Simulation summary

Al2BP3 (space group No. 156), lattice parameters set to Ga2BP3 values | DFT-LDA | conduction-band effective mass: 0.33 m_0
TiSiC2 (space group No. 156), biaxially strained by +2.4% in the (0001) plane, cell otherwise fixed | DFT-LDA | hole conductivity effective mass (directional harmonic mean): 0.411 m_0 | E_strain: 19.45 meV per atom | mean biaxial stress (tension positive): 11.05 GPa
AgLi (space group No. 156), uniaxial strain ε = +1% along [11-20] | PET-OMat-S (machine-learned potential) | volume: 17.5 Å³/atom [observed: unstrained AgLi (Pm-3m): volume 15.90 Å³/atom (diffraction)]
marcasite-type RuAs2 | HSE06+D3(BJ)-ATM | theoretical bandgap: 1.02 eV [observed: band gap 0.69 eV (powder, temperature-dependent resistivity)]
Ge3Si3N8 (space group C2), +2.4% biaxial strain in the (010) plane | HSE06@PBE | theoretical bandgap: 3.91 eV
Mo3SSe3Te2, sheet | revPBE (remark: doubtful) | valence band maximum below the vacuum level: 5.12 eV
B2 RuHf (space group Pm-3m) | PET-MAD-S 1.6 (machine-learned potential) | volume: 17.0 Å³/atom [observed: volume 16.90 Å³/atom (diffraction)]
wurtzite GaN (space group P63mc), +1% uniaxial strain along [1-100] | DFT (PBE) | strain averaged over the two transverse directions: -0.228 %
Nb2ScKO6 (space group No. 38) | MACE-MPA-0 (machine-learned potential) | ΔEf: -2.64 eV atom⁻¹
forsterite (Mg2SiO4), uniaxial strain ε = -1.5% along [100] | PET-OMat-S (machine-learned potential) | volume: 10.6 Å³/atom [observed: unstrained Mg2SiO4 (Pnma): volume 10.37 Å³/atom (295 K, diffraction)]
GeSiN2O (space group No. 8), uniaxial strain ε = +1.5% along [010] | CHGNet 0.3.0+D3(BJ) (machine-learned potential) | volume: 12.7 Å³/atom
CrCo6O8 (space group No. 2) | PBE+U | net magnetization: 1.33 Bohr magnetons per atom
Cu2NBr (space group No. 115) | PBE+D4 | volume: 16.2 Å³/atom
ordered W0.5Mo0.5SSe (space group No. 8), uniaxial strain ε = +0.8% along [010] | GW (G₀W₀@PBE) | theoretical minimum direct band gap: 1.708 eV [observed: W0.5Mo0.5SSe (alloy, P63/mmc): optical gap 1.74 eV (nanostructure, UV-Vis absorbance)]
ordered MgZr0.5Ti0.5S3 (space group No. 146), uniaxial strain ε = -1% along [11-20] | PET-OMAD-S (machine-learned potential) | frequency of the lowest Γ-point optical mode (negative values denote imaginary frequencies): 93.12 cm-1
ordered Ta0.5Nb0.5Si (space group No. 71) | optB88-vdW (remark: doubtful: it includes the strain energy of another functional's geometry) | ΔEf: -0.18 eV atom⁻¹